Simulation summary

1. SiS2-type BeI$_2$: r²SCAN+D3(BJ) cell volume per atom 34 A^3/atom; vs observed: volume 34.29 Å³/atom (diffraction)
2. Al3 Ni1 (space group C2/m): EAM (force field) cell volume per atom 14 A^3/atom
3. O6 Si2 Sn1 (space group C2): rigid-ion Morse (force field) (remark: doubtful: it relaxed to a cell whose proportions differ from the given one's by over 8%) cell volume per atom 15 A^3/atom
4. Mg2ZnO3 (space group P-3m1): LDA cell volume per atom 9 A^3/atom
5. Al2 Au1 Co1 In2 (space group R$\bar{3}$m): r²SCAN cell volume per atom 19 A^3/atom
6. Cd2BiSbGa2S8 (space group C2): SevenNet-0 (machine-learned potential) cell volume per atom 27 A^3/atom
7. Br12 K3 Rb1 Se2 (space group P$\bar{4}$m2): GGA-PBE cell volume per atom 34 A^3/atom
8. Cd2HgS2Te (space group P3m1): GGA-PBEsol cell volume per atom 28 A^3/atom
9. As2 Ga3 In1 P1 Sb1 (space group Pm): GGA-PBEsol cell volume per atom 25 A^3/atom
10. As2 Ga1 In1 (space group P3m1): PET-OMAD-S+D3(BJ) (machine-learned potential) cell volume per atom 25 A^3/atom
11. Ga1 In1 S3 (space group R3c): PET-OMat-S (machine-learned potential) cell volume per atom 21 A^3/atom
12. Ca2 O5 S1 Ti2 (space group Amm2): SevenNet-0 (machine-learned potential) cell volume per atom 14 A^3/atom
13. Al1 Cu1 (space group P4/mmm): r²SCAN cell volume per atom 13 A^3/atom; vs observed: Al1 Cu1 (C2/m): volume 14.03 Å³/atom (diffraction)
14. K3SO2 (space group P3): LDA cell volume per atom 20 A^3/atom
15. scheelite ZrGeO$_4$: SevenNet-0 (machine-learned potential) cell volume per atom 11 A^3/atom; vs observed: volume 10.41 Å³/atom (diffraction)
16. Fe1 Ni2 O4 (space group Fd$\bar{3}$m): PET-OMat-S (machine-learned potential) cell volume per atom 10 A^3/atom
17. C54 TiGe$_2$: GGA-PBE cell volume per atom 16 A^3/atom; vs observed: volume 15.97 Å³/atom (diffraction)
18. Cl3 Rb1 Sr1 (space group Cmcm): GGA-PBE cell volume per atom 33 A^3/atom
19. Ge1 Si1 (space group R$\bar{3}$m): PET-OMat-S (machine-learned potential) cell volume per atom 22 A^3/atom
20. Ag2 Hg1 Si1 Te4 (space group I$\bar{4}$2m): GGA-PBEsol cell volume per atom 31 A^3/atom
21. C3 Nb1 Ta2 (space group Fmmm): PET-OMat-S (machine-learned potential) cell volume per atom 11 A^3/atom
22. In2Ga (space group I4/mmm): PET-OMAD-S (machine-learned potential) cell volume per atom 23 A^3/atom
23. Pb4 Se3 Te1 (space group C2/m): GGA-PBE cell volume per atom 32 A^3/atom
24. Br1 Cd1 Cl1 Hg1 P2 Zn2 (space group Cm): GGA-PBEsol cell volume per atom 25 A^3/atom